{"formula": "TaVO5", "sg": "P21/m", "xc": "WC", "calculated smallest direct gap [eV]": 1.776}
{"formula": "Hf2ZrS6", "sg": "P-3m1, no. 164", "case": "sheared by +3% between the [11-20] and [1-100] axes", "xc": "HSE06@PBE", "calculated smallest direct gap [eV]": 2.458}
{"formula": "Pb2SbTaS6", "sg": "C2/m, no. 12", "xc": "DFT (LDA)", "calculated smallest direct gap [eV]": 0.375}
{"formula": "SrCaPI", "sg": "Pmm2", "case": "at 1.5 GPa", "xc": "PBE+D3(BJ)", "calculated smallest direct gap [eV]": 1.163}
{"formula": "Hf4Zr2SiGeO16", "sg": "P-4m2, no. 115", "xc": "DFT-PBEsol", "calculated smallest direct gap [eV]": 3.872}
{"formula": "TiSiC2", "sg": "R3m, no. 160", "case": "+1.6% uniaxial strain parallel to [0001]", "xc": "GW (G₀W₀@PBE)", "calculated smallest direct gap [eV]": 1.897}
{"formula": "CuAsBr4", "sg": "C2/m, no. 12", "xc": "DFT-HSE06", "calculated smallest direct gap [eV]": 1.510}
{"formula": "NaGe3P3", "sg": "Pmc2_1, no. 26", "case": "(001) plane strained biaxially by -2%", "xc": "HSE03", "calculated smallest direct gap [eV]": 2.085}
{"formula": "WMoO6", "sg": "P4mm, no. 99", "xc": "DFT-PBE", "calculated smallest direct gap [eV]": 0.251}
{"formula": "SnGeC2", "sg": "Cm", "case": "-0.5% biaxial strain in the (001) plane", "xc": "rev-vdW-DF2", "calculated smallest direct gap [eV]": 2.278}
{"formula": "MgZn3O4", "sg": "P3m1, no. 156", "case": "(0001) plane strained biaxially by +2.4%", "xc": "DFT-r2SCAN", "calculated smallest direct gap [eV]": 1.625, "experiment": "MgZn3O4 (alloy, P63mc): band gap 3.83 eV (film, optical absorption)"}
{"formula": "h-boron nitride", "case": "(0001) plane strained biaxially by -1.2%", "xc": "r²SCANh", "calculated smallest direct gap [eV]": 5.007, "experiment": "BN (hexagonal (layered), P63/mmc): smallest direct gap 6.42 eV (film, 300 K, photocurrent excitation spectroscopy)"}
{"formula": "GaAlAsSb", "sg": "R3m, no. 160", "case": "+2% uniaxial strain parallel to [0001]", "xc": "GW (G₀W₀@PBEsol)", "calculated smallest direct gap [eV]": 1.016}
{"formula": "InGaAlP3", "sg": "Cm, no. 8", "xc": "PBE+D3(BJ)", "calculated smallest direct gap [eV]": 1.692}
{"formula": "Mg4As2BrCl", "sg": "P2/m, no. 10", "xc": "PBE+D3", "remark": "doubtful: the cell's symmetry or starting geometry may have kept it from a lower structure", "calculated smallest direct gap [eV]": 0.697}
{"formula": "GeSe", "sg": "P63mc", "xc": "DFT-HSE06", "calculated smallest direct gap [eV]": 1.673, "experiment": "GeSe (Pnma): smallest direct gap 1.15 eV (single crystal, room-temperature absorption)"}